Simulation summary

monoclinic ordered In0.75Al0.25Sb (space group Pm, no. 6)
functional: PBEsol
average volume per atom: 33 Å^3/atom

tetragonal HfSH2 (space group I4mm, no. 107), in the HfSeH2 lattice
functional: HSE06
theoretical lowest direct band-gap energy E_dir: 1.651 eV

rhombohedral Ag3TeSe3Br (space group R3m, no. 160)
functional: TASK
theoretical energy band gap: 1.5 eV

monoclinic Cd2SiO4 (space group C2/m, no. 12)
functional: r2SCAN
average volume per atom: 11 Å^3/atom

tetragonal AgCuHgPbTe4 (space group I-4, no. 82)
functional: PET-OMat-S (machine-learned potential)
remark: without LO-TO splitting
ω_max(Γ): 161 1/cm

tetragonal WZrTa2Ge2 (space group I4mm, no. 107), in the HfZrTa2Ge2 lattice
functional: PET-MAD-S 1.6 (machine-learned potential)
min. optical phonon freq. at Γ (imag. as negative): 52.94 1/cm

rhombohedral Zr2Ta3Ir (space group R-3m, no. 166)
functional: PBEsol
density of states N(E) averaged over approximately E_F ± 0.2 eV: 0.481 states/eV per atom
shear modulus (VRH average): 80.53 GPa
VRH Young's modulus: 211.9 GPa
stiffness matrix element C11: 287.7 GPa
stiffness matrix element C12: 117.5 GPa
stiffness matrix element C13: 153.2 GPa

Hf3ZrPd6Ag2 (space group I4mm)
functional: PBEsol
average volume per atom: 17 Å^3/atom

Hg3ZnTe4 (space group Pm)
functional: HISS
harmonic mean of the directional hole effective masses: 0.141 m_e

tetragonal NbNi4 (space group I4/m, no. 87)
functional: r2SCAN
average volume per atom: 12 Å^3/atom

KClF6 (space group R-3), +2.25% uniaxial strain along [11-20]
functional: LDA
E(ε) − E(0): 0.780 meV per atom
applied uniaxial stress (σ > 0 for tension): 0.892 GPa

tetragonal BaMgAlSn2 (space group I-4m2, no. 119)
functional: PBEsol
average volume per atom: 28 Å^3/atom

Cd4ZnSeTe4 (space group I-4m2)
functional: LDA
average volume per atom: 31 Å^3/atom

Sr4GeSeI2 (space group P2/m)
functional: r2SCAN
remark: without LO-TO splitting
ω_max(Γ): 172 1/cm

orthorhombic Sr2SnBi2 (space group Cmc21, no. 36)
functional: PET-OMat-S (machine-learned potential)
shear modulus (VRH average): 11.82 GPa
VRH Young's modulus: 30.97 GPa
Poisson's ratio ν_H in the Hill approximation: 0.310
longitudinal acoustic velocity (polycrystalline average): 2.611 km/s
S-wave velocity of the polycrystalline material: 1.369 km/s
Debye temperature from elastic constants: 136.2 K

tetragonal Ru2CuZn (space group P4mm, no. 99)
functional: r²SCAN+rVV10
formation enthalpy: 0.0 eV per atom

Hf2TiZr6Ag3 (space group Cmmm), +3% biaxial strain in the (001) plane, other dimensions held
functional: r2SCAN
min. optical phonon freq. at Γ (imag. as negative): 72.29 1/cm

rhombohedral LiYOSe (space group R3m, no. 160)
functional: PBEsol
static dielectric constant κ: 15

hexagonal Hf2V3NbN6 (space group P-6m2, no. 187)
functional: PBEsol
average volume per atom: 10 Å^3/atom

Mg2SSe (space group P-4m2), +0.5% biaxial strain in the (100) plane
functional: r2SCAN
min. optical phonon freq. at Γ (imag. as negative): 108.5 1/cm
κ_l,avg (300 K): 20.85 W/m-K
in-plane (⊥ c) lattice thermal conductivity at 300 K: 22.38 W/m-K
c-axis phonon thermal conductivity κ_ph at T = 300 K: 17.77 W/m-K
mean κ_lat of the monoisotopic crystal at T = 300 K: 22.34 W/m-K

Ag4S3O3 (space group P1), +2% biaxial strain in the (100) plane
functional: HSE06
theoretical lowest direct band-gap energy E_dir: 0.868 eV

orthorhombic Zn2HfO4 (space group Imma, no. 74)
functional: HSE06+BSE
BSE refractive index at 589 nm: 2.059

rhombohedral Li4RaSb2 (space group R-3m, no. 166)
functional: r2SCAN
average volume per atom: 26 Å^3/atom

HfSi2 (space group P6222)
functional: HSE06
density of states N(E) averaged over approximately E_F ± 0.2 eV: 0.287 states/eV per atom

trigonal InBNP (space group P3m1, no. 156)
functional: PBEsol
average volume per atom: 14 Å^3/atom

Si2SnGe (space group Fmm2)
functional: HSE06
average volume per atom: 25 Å^3/atom

tetragonal ordered Mg0.5Zn0.5O (space group P4/mmm, no. 123), +1% strain along [110], no Poisson relaxation
functional: r²SCANh
theoretical energy band gap: 3.2 eV
lab value: Mg0.5Zn0.5O (alloy, P63mc): band gap = 4.5 eV (film)

W5Cu (space group P4/mmm), on the lattice of Nb5Cu
functional: r2SCAN
density of states N(E) averaged over approximately E_F ± 0.2 eV: 0.576 states/eV per atom
directionally averaged bare plasma frequency: 3.592 eV
basal-plane Drude plasma energy ħω_p: 3.459 eV
ħω_p,c: 3.845 eV
bulk resistivity × MFP, directional mean: 15.97 10⁻¹⁶ Ω m²
ab-plane ρ × λ: 17.66 10⁻¹⁶ Ω m²

Ta3Ni (space group Pm-3n)
functional: EAM (force field)
shear modulus (VRH average): 39.03 GPa
VRH Young's modulus: 107.0 GPa
stiffness matrix element C11: 274.8 GPa
stiffness matrix element C12: 70.50 GPa
stiffness matrix element C44: 17.77 GPa
Poisson's ratio ν_H in the Hill approximation: 0.371

hexagonal Ta4Nb3 (space group P6/mmm, no. 191), biaxially strained by -2.4% in the (0001) plane
functional: PBEsol
density of states N(E) averaged over approximately E_F ± 0.2 eV: 0.829 states/eV per atom
E(ε) − E(0): 23.95 meV per atom
direction-averaged in-plane stress σ_ip (positive for tension): -9.738 GPa

Ga2AsPS6Se2 (space group P1)
functional: PET-OMAD-S (machine-learned potential)
formation enthalpy: -0.3 eV per atom

hexagonal Ta2Ti2VN5 (space group P-6m2, no. 187)
functional: PET-OMat-S (machine-learned potential)
average volume per atom: 10 Å^3/atom